DFT results

Measurements on Sn (grey, Fd-3m) find a formation enthalpy of -2.1 kJ/mol (298 K).
Q: What does DFT-HSE06 give for Sn in I-43m?
A: The ΔE_f is 0.07 eV/atom.

Q: What does r2SCAN+rVV10 give for RbGeH3 in R3m?
A: The ΔE_f is -0.17 eV/atom.

Q: What does r2SCAN+U give for FeVO3 in No. 161?
A: The ΔE_f is -2.10 eV/atom.

Q: What does DFT-HSE06 give for AcSiBO5 in No. 7 (no spin)?
A: The ΔE_f is -3.06 eV/atom.

Task: estimate the DFT-r2SCAN result for HfTaO3N in No. 8.
Answer: ΔE_f -2.89 eV/atom

Q: What does DFT-r2SCAN give for Rb8AuIn11 in R-3c?
A: The ΔE_f is -0.29 eV/atom.

Task: estimate the DFT-r2SCAN result for CaPd3Se4 in No. 223.
Answer: ΔE_f -0.81 eV/atom

Task: estimate the DFT-r2SCAN result for ZnTeO4 in No. 13.
Answer: ΔE_f -1.25 eV/atom

Task: estimate the rev-vdW-DF2 result for LiMoOCl2F3 in No. 12.
Answer: ΔE_f -2.14 eV/atom

Q: What does rev-vdW-DF2 give for Ca3Y3Bi2Te4 in No. 164?
A: The ΔE_f is -1.42 eV/atom.

In experiments on SrF2 (Fm-3m), the formation enthalpy is -1218 kJ/mol, or -4.208 eV/atom (298 K).
Task: estimate the r2SCAN+rVV10 result for cubic SrF2 in No. 225.
Answer: ΔE_f -4.28 eV/atom

Task: estimate the DFT-r2SCAN result for NaZn9Si2 in No. 141.
Answer: ΔE_f 0.06 eV/atom

Q: What does r2SCAN+rVV10 give for SnGeSeS in No. 11?
A: The ΔE_f is -0.36 eV/atom.

Task: estimate the DFT-r2SCAN result for Ac5HgCI in No. 107.
Answer: ΔE_f -0.39 eV/atom

As measured, YRh2 (Fd-3m) has a formation enthalpy of -196.2 kJ/mol (powder, direct synthesis calorimetry at 1473 K).
Task: estimate the DFT-r2SCAN result for YRh2 in Fd-3m.
Answer: ΔE_f -0.78 eV/atom

Task: estimate the DFT-r2SCAN result for Mg4P6ON12 in No. 217.
Answer: ΔE_f -1.08 eV/atom

Q: What does r2SCAN+U give for Ti2VO6 in No. 31?
A: The ΔE_f is -3.01 eV/atom.

Q: What does DFT-r2SCAN give for YbS2 in No. 205?
A: The ΔE_f is -1.54 eV/atom.

Task: estimate the r2SCANh result for LiAlAs2 in No. 113.
Answer: ΔE_f -0.59 eV/atom

Q: What does r2SCAN+rVV10 give for TlNbO2F2 in No. 8?
A: The ΔE_f is -2.73 eV/atom.

Q: What does DFT-HSE06 give for Y5ScN6 in No. 12?
A: The ΔE_f is -1.82 eV/atom.

Q: What does DFT-r2SCAN give for Li3BeGeP3 in Cm?
A: The ΔE_f is -0.51 eV/atom.

Q: What does DFT-r2SCAN give for Mg2TaON2 in No. 194?
A: The ΔE_f is -1.85 eV/atom.

Task: estimate the r2SCAN+rVV10 result for InAl2BiSb2 in Imm2.
Answer: ΔE_f -0.14 eV/atom